Crystal  Symmetry  Case  Theory  Remark  Result  measured
SnGeS₂Se₂  #8  freestanding sheet, 4 ML  HSE06+D3  -  calculated smallest valence-to-conduction band gap at the same k-point 0.583 eV  -
Pb₄CdS₅  #87  (001) facet, 8.8-Å-thick slab  HSE06  -  calculated smallest valence-to-conduction band gap at the same k-point 1.929 eV  -
MgZnSe2  Pmn21  (100) surface, 4.1 Å film  vdW-DF-cx  -  calculated smallest valence-to-conduction band gap at the same k-point 2.994 eV  -
bulk Janus 2H-MoSSe  -  freestanding sheet, 1-layer-thick film  r2SCAN+D3(BJ)  -  calculated smallest valence-to-conduction band gap at the same k-point 1.698 eV  -
TiSn3S3Se5  Pm  -  HSE06+D3  -  calculated smallest valence-to-conduction band gap at the same k-point 0.951 eV  -
InGa₂AlO₆  #15  (100) facet, 9.3-Å-thick slab  HSE06  -  calculated smallest valence-to-conduction band gap at the same k-point 4.236 eV  -
Ba₃In₂Ge₄  #12  (110) facet, 8.4-Å-thick slab  r2SCAN  doubtful: the gap is so narrow that the bands may be crossed or inverted  calculated smallest valence-to-conduction band gap at the same k-point 0.235 eV  -
AcZn₂VN₄  #121  (100) facet, 13.4-Å-thick slab  PBEsol  -  calculated smallest valence-to-conduction band gap at the same k-point 0.782 eV  -
ordered Sr₀.₇₅Ca₀.₂₅S  #123  -  PBEsol  -  calculated smallest valence-to-conduction band gap at the same k-point 2.252 eV  -
In₂Al₂PSb₃  #8  (010) facet, 8.7-Å-thick slab  BEEF-vdW  -  calculated smallest valence-to-conduction band gap at the same k-point 1.282 eV  -
MgCu₄P₂  #136  (001) facet, 3.7-Å-thick slab  HSE06  doubtful  calculated smallest valence-to-conduction band gap at the same k-point 0.562 eV  -
BiNO₄  #39  -  rVV10  -  calculated smallest valence-to-conduction band gap at the same k-point 2.750 eV  -
ScSe2  C2/m  (001) surface, 15.7 Å film  r2SCAN  -  calculated smallest valence-to-conduction band gap at the same k-point 1.359 eV  -
HfSn₂S₆  #162  freestanding sheet, 3 ML  HISS  -  calculated smallest valence-to-conduction band gap at the same k-point 2.325 eV  -
CdHgSSe  Pmn21  (100) surface, 4.2 Å film  PBEsol  -  calculated smallest valence-to-conduction band gap at the same k-point 1.787 eV  -
LiCdPSe₄  #82  -  HSE06  -  calculated smallest valence-to-conduction band gap at the same k-point 3.176 eV  -
Pb₅S₂SeTe₂  #44  (010) facet, 12.4-Å-thick slab  revTPSS  -  calculated smallest valence-to-conduction band gap at the same k-point 1.238 eV  -
Ga₂Al₂BAs₅  #160  (11-20) facet, 5.8-Å-thick slab  HSE06  -  calculated smallest valence-to-conduction band gap at the same k-point 0.548 eV  -
CaNb₂O₆  #12  (010) facet, 5.7-Å-thick slab  HSE06  -  calculated smallest valence-to-conduction band gap at the same k-point 5.082 eV  -
Mg₂Cd₂STe₃  #8  -  HSE06  -  calculated smallest valence-to-conduction band gap at the same k-point 2.050 eV  -
SrBi₂O₆  #162  (11-20) facet, 11.2-Å-thick slab  optB88-vdW  -  calculated smallest valence-to-conduction band gap at the same k-point 0.801 eV  -
K₂UO₄  #139  (001) facet, 19.8-Å-thick slab  LDA+U  -  calculated smallest valence-to-conduction band gap at the same k-point 3.413 eV  -
Cd₅SSe₂Te₂  #8  (010) facet, 8.8-Å-thick slab  r2SCAN+D4  -  calculated smallest valence-to-conduction band gap at the same k-point 1.799 eV  -
InAsO4  I41/amd  -  r2SCAN+rVV10  -  calculated smallest valence-to-conduction band gap at the same k-point 2.624 eV  -
Tl₂HSBr  #11  (100) facet, 6.0-Å-thick slab  HSE06  -  calculated smallest valence-to-conduction band gap at the same k-point 2.983 eV  -
BaZnO₂  #62  (100) facet, 14.9-Å-thick slab  HISS+SOC  -  calculated smallest valence-to-conduction band gap at the same k-point 2.946 eV  -
Pb₅SSe₃Te  #107  -  HISS  -  calculated smallest valence-to-conduction band gap at the same k-point 0.939 eV; m_h* (harmonic average over directions) 0.232 m_0  -
double perovskite Ba₂YNbO₆  -  (110) facet, 5.9-Å-thick slab  HSE06@PBE  -  calculated smallest valence-to-conduction band gap at the same k-point 3.725 eV  bulk Ba2YNbO6 (Fm-3m): band gap 3.8 eV (powder, diffuse reflectance)
antifluorite Li₂S  #225  (110) facet, 22.1-Å-thick slab  HSE06@PBE  -  calculated smallest valence-to-conduction band gap at the same k-point 4.426 eV  -
Ca4InSb  P4/mmm  (101) surface, 4.3 Å film  HSE06  -  calculated smallest valence-to-conduction band gap at the same k-point 0.468 eV  -
Cd₂ZnS₃  #186  -  HSE12  -  calculated smallest valence-to-conduction band gap at the same k-point 2.710 eV  -
MgCd2Sn2Se5  R3m  (11-20) surface, 8.1 Å film  HSE06  -  calculated smallest valence-to-conduction band gap at the same k-point 1.389 eV  -